DFT results

The (11-20) facet of BiGaInSb in R3m, #160 (film 6.8 angstroms in thickness) was studied in PBE+D3(BJ), where its calculated VBM–CBM gap equals 0.00 eV.

Within optB86b-vdW, the (100) facet of MoSi4W in Cmmm, #65 (film 9.0 angstroms in thickness) is found to have a calculated VBM–CBM gap of 0.00 eV.

Within HSE06, Bi2Sb2SeSTe4 in Cm is found to have a calculated VBM–CBM gap of 0.83 eV.

CsF4N4RbRe2 in C2, #5 was studied in HSE06@PBE, where its calculated VBM–CBM gap equals 2.06 eV.

The (0001) surface of corundum-type In2O3 in R-3c (9.8 Å film) was studied in PBE0@PBE, where its calculated VBM–CBM gap equals 3.40 eV. Measurements on bulk In2O3 (corundum (α), R-3c) find an optical gap of 3.7 eV.

A sheet of Ge3Si3P4As2 in Cm (1 layer) was studied in HSE06@PBE, where its calculated VBM–CBM gap equals 2.25 eV.

The (010) facet of S3SeZn4 in Cm, #8 (film 7.8 angstroms in thickness) was studied in PBE, where its calculated VBM–CBM gap equals 2.26 eV.

An isolated sheet of S3SeSn2 in C2/m, #12 (layer count 2) was studied in PBE+D3(BJ), where its calculated VBM–CBM gap equals 0.89 eV.

Within r²SCAN, the (11-20) facet of AlB2-type yttrium diboride (film 6.5 angstroms in thickness) is found to have a calculated VBM–CBM gap of 0.00 eV. As measured, bulk YB2 (P6/mmm) has a band gap of 0 eV (metallic, no gap).

Within B3LYP+D4, the (11-20) surface of CdZn4S5 in R3m (7.7 Å film) is found to have a calculated VBM–CBM gap of 3.64 eV. When CdZn4S5 (alloy, F-43m) is measured, the band gap is 3.25 eV (film, 190 nm, optical absorption).

WTaGe2Si2 in F222 was studied in PBEsol, where its calculated VBM–CBM gap equals 0.00 eV.

The (11-20) facet of AlO3Y in P3m1, #156 (film 8.3 angstroms in thickness) was studied in HSE06@PBE, where its calculated VBM–CBM gap equals 4.35 eV.

Within PBEsol, AlMnY in P4/nmm, #129 is found to have a calculated VBM–CBM gap of 0.00 eV.

Within HSE06, an isolated sheet of BaClPSn is found to have a calculated VBM–CBM gap of 1.75 eV.

Within r²SCAN+rVV10, Ge2PbSe4Sn in Pm, #6 is found to have a calculated VBM–CBM gap of 0.70 eV.

An isolated sheet of Bi2GeTe4 in R-3m, #166 (layer count 2) was studied in LDA, where its calculated VBM–CBM gap equals 0.67 eV. When bulk Bi2GeTe4 (R-3m) is measured, the band gap is 0.18 eV.

The (110) facet of Ge2HfSi2Ti in F222, #22 (film 8.6 angstroms in thickness) was studied in r²SCAN+rVV10, where its calculated VBM–CBM gap equals 0.00 eV.

Within HSE06, zinc-blende gallium(III) phosphide in F-43m, #216 is found to have a calculated VBM–CBM gap of 2.37 eV. As measured, it has a band gap of 2.25 eV (p-type).

Within PBEsol, the (11-20) facet of Al2AsSb in P3m1, #156 (film 4.2 angstroms in thickness) is found to have a calculated VBM–CBM gap of 1.65 eV.

A (110)-oriented slab of aluminium arsenide (AlAs) (about 14 Å thick, with nitrogen in place of the outermost arsenic) was studied in HSE06, where its calculated VBM–CBM gap equals 0.55 eV.

Within mBJ, LuO6ScY2 in R3, #146 is found to have a calculated VBM–CBM gap of 5.47 eV.

Within PBE0@PBE, an isolated sheet of bismuth iodide (BiI3) is found to have a calculated VBM–CBM gap of 3.96 eV.

Within HSE06, CdGa2Se4 in C2 is found to have a calculated VBM–CBM gap of 2.42 eV. As measured, CdGa2Se4 (I-4) has a band gap of 2.43 eV (single crystal, photoelectric measurements).

The (001) facet of titanium (Ti) in Fm-3m, #225 (film 10.1 angstroms in thickness) was studied in PBEsol, where its calculated VBM–CBM gap equals 0.00 eV. As measured, bulk Ti (P63/mmc) has a band gap of 0 eV (a metal, no gap).